Calculated properties

[HISS] LiCaAs, (001) film, about 8 Å thick, with Cd for the outermost Ca: E_vac − E_CBM = 2.61 eV
[rVV10] ThOI2 (R3m, no. 160), sheet, 2 layers: E_vac − E_CBM = 4.37 eV
[r2SCAN] Ba2YNbO6 (Fm-3m), (110) surface, 11.9 Å film: E_vac − E_CBM = 2.46 eV
[LDA+U] Mn2GeBr6 (C2/m, no. 12), sheet, 1 layer: E_vac − E_CBM = 3.67 eV
[PBEsol] ordered Hg0.5Zn0.5Se0.25Te0.75(11-20) slab (P3m1, no. 156), 4.4 Å film: E_vac − E_CBM = 3.52 eV
[HSE06] La2NiRuO6 (P21/c), (010) surface, 5.6 Å film (remark: doubtful: the run may have ended in a false, metastable or unconverged electronic or spin state): E_vac − E_CBM = 3.19 eV
[HSE06] NaCaP(110) slab (F-43m, no. 216), 9.5 Å film: E_vac − E_CBM = 2.30 eV
[HISS] Sr2CdSb2(100) slab (Cmc21, no. 36), 9.5 Å film: E_vac − E_CBM = 3.00 eV
[PBEsol] strontium lanthanum gallate(100) slab (I4mm, no. 107), 3.8 Å film: E_vac − E_CBM = 1.79 eV
[optPBE-vdW] Bi2Sb4S4Te5 (Cm), sheet, 2 layers: E_vac − E_CBM = 4.82 eV
[r2SCAN] wolframite-type iron(II) molybdate(110) slab, 3.6 Å film: E_vac − E_CBM = 5.23 eV
[PBEsol] SrMg2O3(010) slab (Immm, no. 71), 4.1 Å film: E_vac − E_CBM = 1.85 eV
[r2SCAN] Ba2MgF6(100) slab (I4/mmm, no. 139), 6.0 Å film: E_vac − E_CBM = 1.22 eV
[HSE06@PBE] Y2HfO5 (Cmcm), (001) surface, 16.1 Å film: E_vac − E_CBM = 1.08 eV
[sX-LDA] ordered MoTe1.5Se0.5, sheet (remark: doubtful): E_vac − E_CBM = 3.83 eV
[TASK] ordered MgSe0.5Te0.5(11-20) slab (R-3m, no. 166), 8.0 Å film: E_vac − E_CBM = 2.08 eV
[rMS-RPBEl] ordered PtS1.5Se0.5 (P2/m, no. 10), sheet, 2 layers: E_vac − E_CBM = 4.40 eV
[HISS+SOC] MgPb4Se5(100) slab (C2/m, no. 12), 12.2 Å film: E_vac − E_CBM = 3.65 eV
[PBEsol] zinc-blende indium phosphide(110) slab (F-43m, no. 216), 10.4 Å film: E_vac − E_CBM = 4.19 eV; vs experimental value: electron affinity = 4.4 eV ((110) face, derived from the photoelectric threshold)
[rev-vdW-DF2] SrYAuSe3, (010) film, about 8 Å thick (on the ordered crystal's own axes), with Te for the outermost Se: E_vac − E_CBM = 4.07 eV
[r2SCAN] Sr2SnO2S2(010) slab (C2/m, no. 12), 5.7 Å film: E_vac − E_CBM = 2.05 eV
[PBEsol] potassium hexafluoroosmate(V) (R-3, no. 148), (11-20) facet, 7.5 Å film: E_vac − E_CBM = 5.85 eV
[r2SCAN+D3(BJ)] BiIn2Sb3Te9 (Cm), sheet, 2 layers: E_vac − E_CBM = 4.84 eV
[vdW-DF-C09] Ag2HgGeSe4(100) slab (I-42m, no. 121), 8.8 Å film: E_vac − E_CBM = 4.96 eV
[r2SCAN] K4BeP2(11-20) slab (R-3m, no. 166), 13.8 Å film: E_vac − E_CBM = 1.87 eV
[vdW-DF3-opt1] ordered Hg0.5Zn0.5O(110) slab (I-42d, no. 122), 5.3 Å film: E_vac − E_CBM = 4.95 eV
[r2SCAN] In2Ga4Te5Se, sheet (remark: doubtful): E_vac − E_CBM = 3.54 eV
[SCAN+rVV10] LaBrI2, sheet: E_vac − E_CBM = 3.58 eV
[HSE06] CsZnAs(11-20) slab (P-6m2, no. 187), 10.6 Å film: E_vac − E_CBM = 1.97 eV
[HSE06] ordered Ba0.5Ca0.5S(11-20) slab (P63/mmc, no. 194), 4.2 Å film: E_vac − E_CBM = 1.42 eV
[HSE06] ordered Ga0.6Al0.4P0.6Sb0.4(11-20) slab (R3m, no. 160), 6.1 Å film: E_vac − E_CBM = 4.71 eV
[r2SCAN+D3(BJ)-ATM] ordered Hf0.6Zr0.4Se2, tin on the zirconium site (Sn_Zr) in a sheet, 1 in 4: E_vac − E_CBM = 5.50 eV